1. Sc5PSe4 (I4/m), at 2 GPa: SG4 volume per atom 18.9 Å^3/atom
2. Ba2RhPdSn4 (Amm2, #38): r2SCAN volume per atom 27.3 Å^3/atom
3. Th3P4-type U3Sb4, +0.8% biaxial strain parallel to (111): PET-OMat-S+D3(BJ) (machine-learned potential) volume per atom 25.9 Å^3/atom; vs lab value: unstrained U3Sb4 (I-43d): volume = 27.02 Å³/atom (diffraction)
4. Pt3Se4Te2 (Cm), at 1.5 GPa: rev-vdW-DF2 volume per atom 21.5 Å^3/atom
5. GeS2 (I-42d, #122), +2% biaxial strain parallel to (100): LDA volume per atom 22.3 Å^3/atom; vs lab value: unstrained GeS2 (I-42d): volume = 22.88 Å³/atom (diffraction)
6. L12-ordered CoPt3, uniaxial strain ε = -0.5% along [001]: PBEsol volume per atom 14.0 Å^3/atom; vs lab value: unstrained CoPt3 (Pm-3m): volume = 14.06 Å³/atom (diffraction)
7. TiZrSnS6 (R-3, #148), R-3 ordering, 0% unlike pairs: rev-vdW-DF2 volume per atom 21.7 Å^3/atom
8. RuPd3Ir2Si3 (Cm, #8): PET-OMat-S (machine-learned potential) volume per atom 14.4 Å^3/atom
9. Ni2Se3S (Cm): rev-vdW-DF2 volume per atom 17.2 Å^3/atom
10. Zn2CdSe3 (Cmc21, #36): LDA volume per atom 23.9 Å^3/atom
11. Ba4CuAuBi2 (P4/mmm, #123): PBEsol volume per atom 34.7 Å^3/atom
12. VRh (P4/mmm): r2SCAN volume per atom 13.4 Å^3/atom; vs lab value: volume = 13.58 Å³/atom (diffraction)
13. CdSnZn2Te4 (I-4), -0.75% biaxial strain in the (001) plane: PET-MAD-S 1.6 (machine-learned potential) volume per atom 33.9 Å^3/atom
14. Y2FeC2 (C2/m, #12), +3% biaxial strain parallel to (001): PET-OMat-S (machine-learned potential) volume per atom 16.2 Å^3/atom
15. Si3C2Sn (P3m1, #156): HSE06 volume per atom 15.1 Å^3/atom
16. B7As3Sb4 (R3, #146): PBEsol volume per atom 16.0 Å^3/atom
17. InScSe2 (P4/mmm, #123): LDA volume per atom 22.1 Å^3/atom
18. BaHSeI (P63mc, #186): MS-B86bl volume per atom 38.3 Å^3/atom
19. BaMgSi (P63/mmc, #194): rMS-RPBEl volume per atom 31.1 Å^3/atom; vs lab value: BaMgSi (P4/nmm): volume = 27.88 Å³/atom (diffraction)
20. Ti4GeC2P (P-6m2, #187), uniaxial strain ε = +0.5% along [11-20]: PET-MAD-S 1.6 (machine-learned potential) volume per atom 12.9 Å^3/atom
21. Ag9Cu3Sn4 (Pm, #6), -4.5% biaxial strain parallel to (010): SevenNet-0 (machine-learned potential) volume per atom 17.8 Å^3/atom
22. SrGaSiH (P3m1, #156), -2.4% biaxial strain parallel to (10-10): MS2 volume per atom 18.1 Å^3/atom; vs lab value: unstrained SrGaSiH (P3m1): volume = 19.00 Å³/atom (diffraction)
23. BaYCuTe2Se (Cmc21, #36): PBEsol volume per atom 28.7 Å^3/atom
24. Co3Al4 (I4/mmm, #139): PBEsol volume per atom 12.3 Å^3/atom